First-principles data

compound & space group & system & method & remark & result & measured \\
\hline
Mo7 Ta1 & Cmmm & - & vdW-DF2 & - & DOS near EF (about ±0.2 eV) 0.591 states/eV per atom & - \\
Br6 Rb2 Ru1 & Fm3̄m & - & PBEsol & - & DOS near EF (about ±0.2 eV) 0.599 states/eV per atom; near-EF spin polarization -99.66 %; GH 6.60 GPa; Young's modulus E in the Hill approximation 17.16 GPa; elastic constant C11 20.01 GPa; elastic constant C12 11.40 GPa & - \\
Fe1 Ta5 & P4/mmm & -1.2% biaxial strain parallel to (100) & LDA & - & DOS near EF (about ±0.2 eV) 0.871 states/eV per atom; near-EF spin polarization 2.73 %; max. atomic spin moment ms 0.543 μB & - \\
Mo1 Ru3 & P6₃/mmc & - & HSE06 & - & DOS near EF (about ±0.2 eV) 0.795 states/eV per atom & - \\
Mn1 Nb2 & I4/mmm & - & mBEEF & - & DOS near EF (about ±0.2 eV) 0.516 states/eV per atom; avg. Fermi velocity vF 5.786 10⁵ m/s & - \\
NiAuPb2 & P-3m1 & -3.6% biaxial strain in the (10-10) plane & LDA & - & DOS near EF (about ±0.2 eV) 0.506 states/eV per atom; avg. Fermi velocity vF 7.511 10⁵ m/s; average in-plane stress (σxx + σyy)/2 (tensile > 0) -4.862 GPa & - \\
As2 Eu1 Sb2 Sr1 & Pm & - & r2SCAN & - & DOS near EF (about ±0.2 eV) 0.565 states/eV per atom; max. atomic spin moment ms 6.445 μB & - \\
Al4 Ge2 Y3 & P6̄2m & - & PBEsol & - & DOS near EF (about ±0.2 eV) 0.431 states/eV per atom; GH 52.11 GPa; Young's modulus E in the Hill approximation 129.6 GPa; elastic constant C11 141.7 GPa; elastic constant C12 54.73 GPa; elastic constant C13 55.68 GPa & - \\
C1 Hf1 N1 Nb1 & Pmma & - & r2SCAN & - & DOS near EF (about ±0.2 eV) 0.285 states/eV per atom & - \\
C1 Hf1 Ti2 & P6₃/mmc & - & optB86b-vdW & - & DOS near EF (about ±0.2 eV) 0.662 states/eV per atom & - \\
Co1 Rh1 & Amm2 & - & HSE12 & doubtful: the cell isn't fully relaxed & DOS near EF (about ±0.2 eV) 0.302 states/eV per atom; near-EF spin polarization -44.56 %; max. atomic spin moment ms 2.461 μB & - \\
CuZnBi & F-43m & - & r2SCAN & - & DOS near EF (about ±0.2 eV) 0.306 states/eV per atom; avg. Fermi velocity vF 10.66 10⁵ m/s & - \\
Ga1 Mn1 Rh2 & Fm3̄m & - & r2SCAN+rVV10 & - & DOS near EF (about ±0.2 eV) 0.592 states/eV per atom; avg. Fermi velocity vF 3.085 10⁵ m/s; near-EF spin polarization 64.99 %; max. atomic spin moment ms 3.813 μB & - \\
SnGe & R-3m & - & rSCAN & - & DOS near EF (about ±0.2 eV) 0.137 states/eV per atom & - \\
Al3 As1 In1 N3 & R3m & +1.5% biaxial strain parallel to (0001) & LDA & - & DOS near EF (about ±0.2 eV) 0.144 states/eV per atom; average in-plane stress (σxx + σyy)/2 (tensile > 0) 2.746 GPa & - \\
Ca1 Ga1 In1 La1 & F4̄3m & - & PBEsol & - & DOS near EF (about ±0.2 eV) 0.754 states/eV per atom; avg. Fermi velocity vF 4.761 10⁵ m/s; GH 26.30 GPa; Young's modulus E in the Hill approximation 66.76 GPa; elastic constant C11 66.50 GPa; elastic constant C12 39.04 GPa & - \\
Li1 O8 & C2 & -0.8% biaxial strain parallel to (001) & r2SCAN & - & DOS near EF (about ±0.2 eV) 0.273 states/eV per atom; energy relative to the unstrained structure 0.408 meV atom⁻¹; average in-plane stress (σxx + σyy)/2 (tensile > 0) -0.858 GPa & - \\
Ga2 La1 Ni4 Zr1 & P6̄m2 & - & r2SCAN+rVV10 & - & DOS near EF (about ±0.2 eV) 0.702 states/eV per atom & - \\
Al3 Ti2 & Fdd2 & - & HSE06 & - & DOS near EF (about ±0.2 eV) 0.381 states/eV per atom & - \\
Ta3NbRh4In2 & Amm2 & +0.8% biaxial strain in the (010) plane & WC & - & DOS near EF (about ±0.2 eV) 0.747 states/eV per atom & - \\
Cu4 Ti3 & I4/mmm & +2% biaxial strain in (001), no Poisson relaxation & r2SCAN & - & DOS near EF (about ±0.2 eV) 0.406 states/eV per atom; near-EF spin polarization -6.57 %; max. atomic spin moment ms 0.392 μB; energy relative to the unstrained structure 10.65 meV atom⁻¹; average in-plane stress (σxx + σyy)/2 (tensile > 0) 5.985 GPa & unstrained Cu4 Ti3 (I4/mmm): ordered moment 0.17 μB (single crystal, for Ti, 5 K, single-crystal neutron diffraction) \\
Cu1 Pt2 W1 & P4/mmm & - & r2SCAN & - & DOS near EF (about ±0.2 eV) 0.437 states/eV per atom; avg. Fermi velocity vF 5.722 10⁵ m/s & - \\
As2 Ba1 La1 Ni2 & P3̄m1 & - & LDA & - & DOS near EF (about ±0.2 eV) 0.442 states/eV per atom & - \\
Ni1 Pd1 Zn5 & P4/mmm & - & PBEsol & - & DOS near EF (about ±0.2 eV) 0.403 states/eV per atom & - \\